First-principles data

Q: What does OFR2 give for tellurium at the chlorine position in KO<sub>2</sub>Cl (#63) (substituted fraction x = 1/8)?
A: The total spin moment m<sub>s</sub> of the cell is 1 μ_B and the maximum local spin moment is 0.261 μ_B.

Task: estimate the r²SCAN+rVV10 result for a neutral oxygen self-interstitial in NbTi<sub>3</sub>O<sub>8</sub> (#12) (periodic cell with 36 atoms).
Answer: density of states within about 0.4 eV of the Fermi energy 0.315 states/eV per atom

Task: estimate the r²SCAN+D4 result for a neutral missing gallium atom (site 3 of 4) in Ga<sub>4</sub>Al<sub>2</sub>N<sub>5</sub>P (#8) (periodic cell with 36 atoms) (remark: doubtful).
Answer: total spin moment m<sub>s</sub> of the cell 1.062 μ_B

Task: estimate the HSEsol result for Zn substituting for Pd (next to 6 Hg and 3 La) in LaPdHg (P31m) (1 in 9).
Answer: density of states within about 0.4 eV of the Fermi energy 0.539 states/eV per atom

Task: estimate the PBEsol result for ScPt4In3 (C2/m).
Answer: mean atomic volume 17.6 Å3/atom

Task: estimate the HSE06 result for the MgAs<sub>2</sub>O<sub>6</sub>(11-20) surface (#162) (9.6 Å thick).
Answer: average nearest-neighbor distance 1.801 Å, height difference between the highest and lowest nuclei in the film 8.999 Å and minimum nearest-neighbour distance 1.667 Å

Q: What does TASK give for zirconium at the tantalum position in Ta<sub>2</sub>O<sub>5</sub> (#59) (25% Zr doping)?
A: The calculated widest DOS gap near the Fermi level E<sub>F</sub> is 2.766 eV and the calculated gap between the highest occupied and lowest unoccupied levels is 0.000 eV.
As measured, undoped Ta2O5 (Amm2) has a band gap of 4.0 eV (powder, diffuse reflectance).

Task: estimate the PET-OMat-S (machine-learned potential) result for ScHfAu4 (C2/m).
Answer: bulk modulus B<sub>0</sub> 135 GPa

Q: What does HSE06 give for the Mn<sub>2</sub>Ge(001) surface (#139) (12.3 Å thick)?
A: The total magnetic moment per atom is 2.69 μB per atom.

Q: What does EV93 give for HoOF (R-3m)?
A: The total magnetic moment per atom is 1.33 μB per atom.

Task: estimate the r2SCAN result for a neutral Fr vacancy in Fr2AgBiCl6 (Fm-3m) (30-atom cell).
Answer: mean outward displacement of first-shell atoms from the defect site 0.055 Å and largest atomic shift in the host crystal 0.083 Å

Q: What does HSEsol give for the MgZrPd<sub>2</sub>(110) surface (#123) (6.8 Å thick) (remark: doubtful: it includes the strain energy of another functional's geometry)?
A: The surface energy σ is 1.36 J m-2.

Q: What does MACE-MPA-0+D3(BJ) (machine-learned potential) give for LiBa3SrBi3O12 (R-3m) (remark: doubtful: the cell and its end members may not have kept one structure)?
A: The LiBa<sub>4</sub>Bi<sub>3</sub>O<sub>12</sub>–LiSr<sub>4</sub>Bi<sub>3</sub>O<sub>12</sub> mixing energy (Im-3m endmembers as reference) is -0.778 meV per atom.

Q: What does r²SCAN+D3(BJ) give for a neutral missing tungsten atom (site 3 of 4) in W<sub>2</sub>SSe<sub>3</sub> (#25) (vs. pure elements, 24 atoms/cell)?
A: The E<sub>f</sub> is 5.62 eV.

Task: estimate the vdW-DF2 result for nickel at the silicon position (site 2 of 2) in FeSi<sub>2</sub> (#64) (substituted fraction x = 1/16) (remark: doubtful: it includes the strain energy of another functional's geometry).
Answer: substitution energy 0.99 eV

Q: What does r2SCAN give for the LiTaRuSi(110) surface (#216) (14.8 Å thick)?
A: The work function Φ is 3.59 eV.

Q: What does r²SCAN+rVV10 give for the Y<sub>2</sub>RuNi(110) surface (#225) (9.5 Å thick)?
A: The work function Φ is 3.56 eV.

Task: estimate the PBEsol result for silicon at the gallium position in AuZn<sub>4</sub>Ga (#123) (substituted fraction x = 1/4) (remark: doubtful).
Answer: substitution energy 0.49 eV

Q: What does HSE06 give for Rh substituting for Ir in Ir4InSe8 (I-4m2) (1 in 8)?
A: The density of states within about 0.4 eV of the Fermi energy is 0.300 states/eV per atom.

Task: estimate the HSE12s result for KHfO<sub>3</sub> (#15).
Answer: calculated minimum direct band gap 5.826 eV

Task: estimate the PET-OMAD-S (machine-learned potential) result for the Sc<sub>5</sub>CN<sub>4</sub>(001) surface (#87) (6.7 Å thick).
Answer: surface energy σ 1.38 J m-2

Q: What does PBEsol give for a neutral missing oxygen atom (next to 2 Ta) in Ba<sub>3</sub>CoTa<sub>2</sub>O<sub>9</sub> (#164) (vs. pure elements, 30 atoms/cell)?
A: The E<sub>f</sub> is 5.75 eV.

Task: estimate the r²SCAN+rVV10 result for copper at the chromium position in Ta<sub>2</sub>CrC<sub>3</sub> (#164) (substituted fraction x = 1/8).
Answer: density of states within about 0.4 eV of the Fermi energy 0.284 states/eV per atom, DOS spin polarization near E<sub>F</sub> 7.71 %, total spin moment m<sub>s</sub> of the cell 15.44 μ_B and maximum local spin moment 2.304 μ_B

Q: What does OFR2 give for BaPdAgSb<sub>2</sub> (#129)?
A: The density of states within about 0.4 eV of the Fermi energy is 0.383 states/eV per atom.